r2SCAN+D3(BJ) gives C₁₄H₈Hg₂I₄S₆ (P1̄) (under biaxial strain of +2.25% in the (001) plane, other dimensions fixed) (remark: doubtful) an effective mass of electrons of 2.53 m₀. PBEsol gives AuGaTe2 (I-42d) a c44 of 27.46 GPa, a ν_VRH of 0.336, a polycrystalline P-wave velocity of 3.371 km s⁻¹, a polycrystalline transverse sound velocity of 1.675 km s⁻¹ and a Debye characteristic temperature from elastic data of 181.0 K. PBEsol predicts that Ga6AlInAs7Sb (Cm) has a computed bandgap of 0.2 eV. r²SCAN gives Zr2CoPdSi2 (C2/m) a bulk modulus of 178 GPa. HISS gives TiTa₅Ge₃ (R3) (under biaxial strain of +1.6% in the (0001) plane, other dimensions fixed) a mean density of states in a window of roughly ±0.2 eV centred on EF of 0.325 states/eV per atom, a strain energy Es of 9.159 meV/atom and a mean in-plane stress (negative in compression) of 5.018 GPa. LDA predicts that Au8Ag3 (C2/m) (+1.5% biaxial strain in the (001) plane) has a computed bandgap of 0.0 eV. r²SCAN predicts that InAl₂C (P6₃/mmc) has a c33 of 245.3 GPa, a c44 of 27.73 GPa, a ν_VRH of 0.260, a polycrystalline P-wave velocity of 6.144 km s⁻¹, a polycrystalline transverse sound velocity of 3.501 km s⁻¹ and a Debye characteristic temperature from elastic data of 472.5 K. PBEsol gives La₂C₂N₄O (C2/c) a V/N of 13 Å³ per atom. Experimentally, it has a volume of 13.86 Å³/atom (diffraction).